DFT results

## In3GaTe4 (I-42m), Al substituting for Ga, 1 in 4
SevenNet-l3i5 (machine-learned potential) results
substitution energy: -0.30 eV

## CsKBr2, (11-20) film, about 7 Å thick, with Na for the outermost Cs
PBE0@PBE results
calculated band gap: 5.72 eV

## Pd₅AlI₂, Br-for-I substitution in a sheet, 1 in 8
GGA-PBEsol results
remark: doubtful
work function: 4.47 eV

## ZrSeTe (P3m1), sheet, 3 layers
LDA results
density of states within about 0.2 eV of the Fermi level: 0.260 states/eV per atom

## TaMo (#65), Mn-for-Mo substitution, 6.25% Mn
GGA-PBE results
lattice constant a: 3.219 Å
lattice constant b: 4.658 Å
lattice constant c: 4.459 Å
mean distance from the doped site to its 8 nearest neighbours: 2.760 Å
change in volume per atom: -0.825 %

## orthorhombic ruthenium diboride, Fe-for-Ru substitution, 1 in 8
WC results
density of states within about 0.4 eV of the Fermi level: 0.279 states/eV per atom

## D022 vanadium trialuminide (#139), (100) slab, 3.8 Å film
r²SCAN results
remark: doubtful: it includes the strain energy of another functional's geometry
surface energy: 1.96 J/m²

## VWN₂ (#44), (100) slab, 8.4 Å film
r²SCAN results
mean distance to the nearest neighbour: 2.050 Å
distance between the film's outermost nuclei: 6.849 Å
shortest distance between two atoms: 1.964 Å

## TiPtSi2 (Pmn21), (010) surface, 10.9 Å film
r²SCAN results
remark: doubtful: it includes the strain energy of another functional's geometry
surface energy: 1.69 J/m²

## HfMoN2 (P-6m2), (11-20) surface, 3.6 Å film
GGA-PBE results
mean distance to the nearest neighbour: 2.044 Å
distance between the film's outermost nuclei: 2.421 Å
shortest distance between two atoms: 2.020 Å

## Ta3MoCo2 (Fmm2), (110) surface, 6.4 Å film
EAM (force field) results
surface energy: 2.26 J/m²

## Li₃Ga₂ (#166), (0001) slab, 18.4 Å film
r²SCAN results
work function: 4.39 eV

## Al (I4/mmm)
PET-MAD-S 1.6 (machine-learned potential) results
shear modulus (Hill average): 31.25 GPa
Young's modulus (Hill average): 83.42 GPa
elastic constant C11: 131.9 GPa
elastic constant C12: 53.55 GPa
elastic constant C13: 67.65 GPa
elastic constant C33: 114.7 GPa
expt.: Al (Fm-3m): shear modulus = 26 GPa (typical value); Al (fcc, Fm-3m): Young's modulus = 70 GPa

## Ga₅N₂As₃ (#8), neutral vacant Ga site (next to 4 As), 30-atom cell, from the pure elements
MACE-MPA-0+D3(BJ) (machine-learned potential) results
defect formation energy: 1.58 eV

## Ga₄SeS₂Te₃ (#8)
PBE+D3(BJ) results
density of states within about 0.4 eV of the Fermi level: 0.273 states/eV per atom
energy of mixing from Ga4Se3Te3 and Ga4S3Te3 in the Cm structure: 19.3 meV/atom

## ordered AlP₀.₇₅As₀.₂₅ (#8), (010) slab, 9.8 Å film
PBE0@PBE results
calculated smallest direct gap: 2.515 eV

## Sn₂SbCl (#166)
MACE-MPA-0 (machine-learned potential) results
volume: 30.6 Å³ per atom

## V2O5 (Pmmn)
PET-OMAD-S (machine-learned potential) results
remark: doubtful: it relaxed to a cell whose proportions differ from the given one's by over 8%
volume: 12.8 Å³ per atom
expt.: volume = 12.65 Å³/atom (diffraction)

## In2GaAlN4 (Pm), neutral Al vacancy, 32-atom cell, from the pure elements
GGA-PBE results
defect formation energy: 8.82 eV

## ordered In₀.₈Al₀.₂As (#160), (112̄0) slab, 6.4 Å film
GGA-PBEsol results
mean distance to the nearest neighbour: 2.575 Å
distance between the film's outermost nuclei: 4.853 Å
shortest distance between two atoms: 2.430 Å

## iron orthotantalate (#63)
PET-OMat-S (machine-learned potential) results
elastic Debye temperature: 371.8 K

## hexagonal moly disilicide
GGA-PBE results
volume: 13.5 Å³ per atom
expt.: MoSi2 (I4/mmm): volume = 13.42 Å³/atom (diffraction)

## Pt₂Bi₃Sb (#148), (0001) slab, 7.9 Å film
GGA-PBEsol results
surface energy: 0.63 J/m²

## Pd3Pt5Se8 (P1)
LDA results
remark: doubtful: it includes the strain energy of another functional's geometry
energy of mixing from PdSe and PtSe in the P42/m structure: -2.144 meV/atom